First-principles data

RbMoO3 in Fd-3m, no spin by DFT (r2SCAN) → volume 14.8 Å³ per atom
LiAuSn in P63/mmc by DFT (r2SCAN) → volume 19.4 Å³ per atom; vs expt.: volume = 19.01 Å³/atom (diffraction)
Hg₂CdZnTe₄ in I4̄2m by r²SCAN+rVV10 → density ρ 6.87 g/cm3, energy relative to competing phases 6 meV per atom, cohesive energy of the solid 2.15 eV/atom
beta-Li₃N in P6₃/mmc by hybrid DFT (HSE06) → theoretical minimum direct band gap 3.34 eV
ZrTiSe₄ in P2/m by hybrid DFT (HSE06) → theoretical minimum direct band gap 0.64 eV
LiCaNiF₆ in C2/c by DFT (r2SCAN) → theoretical minimum direct band gap 0.94 eV
Ni₉Sn in Cmmm, u: 7.8, double counting: fixed, kelvin: 600 by PBEsol+DMFT at 600 K with U = 7.8 eV and a fixed double counting, paramagnetic → gap in the paramagnetic DMFT spectral function 0.0 eV, effective mass enhancement from dynamical mean-field theory 2.0, γ per formula unit (DMFT) 113.4 mJ/(mol K²), largest long-lived local moment along one axis in paramagnetic DMFT 0.3 μ_B, maximum instantaneous local moment along a single axis (DMFT) 1.04 μ_B
Bi₂O₂S in Pnnm by G₀W₀@r²SCAN (with r²SCAN's spin-orbit coupling added) → theoretical lowest direct G₀W₀ quasiparticle gap including SOC 1.75 eV, smallest vertical gap minus band gap by single-shot GW including spin-orbit effects 0.43 eV
WOCl₂ in I4₁/amd by DFT (r2SCAN) → magnetic moment 0.00 μB per atom
Zr₂Al₃C₄ in P6̄m2 by DFT (r2SCAN) → modulus of rigidity (G) 91 GPa, elastic modulus 237 GPa; vs expt.: Zr2Al3C4 (P63mc): shear modulus = 152 GPa (ceramic), Young's modulus = 362 GPa (ceramic)
Na2CdHfF8 in I-4 by DFT (r2SCAN) → volume 12.8 Å³ per atom
KLiHfF₆ in P4₂/mmc by DFT (PBE) → magnetic moment 0.00 μB per atom
Ba2CoTaSe6 in P-3m1 by hybrid DFT (HSE06) → theoretical minimum direct band gap 0.79 eV
Ba₂IrH₅ in P4/nmm by DFT (PBE) → theoretical energy band gap 0.34 eV
CaGeO₃ in C2/c by r²SCANh → theoretical energy band gap 4.80 eV
LaWN₃ in Pna2₁ by DFT (r2SCAN) → density ρ 9.35 g/cm3, energy relative to competing phases 6 meV per atom, cohesive energy of the solid 6.47 eV/atom